DFT results

[MACE-MPA-0+D3(BJ) (machine-learned potential)] SnSSe (space group P-3m1): formation energy from the elements = -0.47 eV/atom
[DFT (LDA)] hexagonal molybdenum ditelluride: formation energy from the elements = -0.29 eV/atom [experimental value: MoTe2 (P21/m): formation enthalpy -84 kJ/mol (powder, 298.15 K, quoted from O'Hare and Hope)]
[DFT-PBE] Mg3SbAs (space group C2/m): formation energy from the elements = -0.47 eV/atom
[DFT-PBE] BaCaTa2O6 (space group Fm-3m) (remark: doubtful: it includes the strain energy of another functional's geometry): formation energy from the elements = -2.80 eV/atom
[AM05] YCo2Au2As2 (space group Pm) (remark: doubtful: it includes the strain energy of another functional's geometry): formation energy from the elements = -0.27 eV/atom
[DFT-PBE] ordered Hf0.6Zr0.4C (space group R-3m): formation energy from the elements = -1.02 eV/atom
[DFT-PBEsol] calcium plumbate (Ca2PbO4) (space group Pbam): formation energy from the elements = -2.26 eV/atom
[MACE-MPA-0 (machine-learned potential)] As2Sb2SeTeS4, sheet (remark: doubtful: it relaxed to a cell whose proportions differ from the given one's by over 8%): formation energy from the elements = -0.13 eV/atom
[DFT-r2SCAN] Pd2SeO (space group Fmmm) (remark: doubtful: it includes the strain energy of another functional's geometry): formation energy from the elements = -0.31 eV/atom
[PET-OMAD-S+D3(BJ) (machine-learned potential)] ordered Ga0.5Al0.5N (space group P3m1): formation energy from the elements = -1.11 eV/atom
[r2SCAN+D3(BJ)] InTe (space group R3m) (remark: doubtful: it includes the strain energy of another functional's geometry): formation energy from the elements = -0.45 eV/atom [experimental value: InTe (I4/mcm): formation enthalpy -17.2 kcal/mol (298 K)]
[DFT (LDA)] CrMo3C2N2 (space group P-3m1) (remark: doubtful: it includes the strain energy of another functional's geometry): formation energy from the elements = -0.51 eV/atom
[DFT-PBEsol] HfSnGeSiO8 (space group Pmmm): formation energy from the elements = -2.32 eV/atom
[DFT-PBEsol] AlBSb2 (space group R3m): formation energy from the elements = 0.34 eV/atom
[DFT (LDA)] thenardite (sodium sulfate) (space group Fddd): formation energy from the elements = -2.13 eV/atom [experimental value: formation enthalpy -1384.5 kJ/mol (298 K)]
[WC] ordered AgAl0.75Ga0.25O2 (space group R-3m): formation energy from the elements = -1.85 eV/atom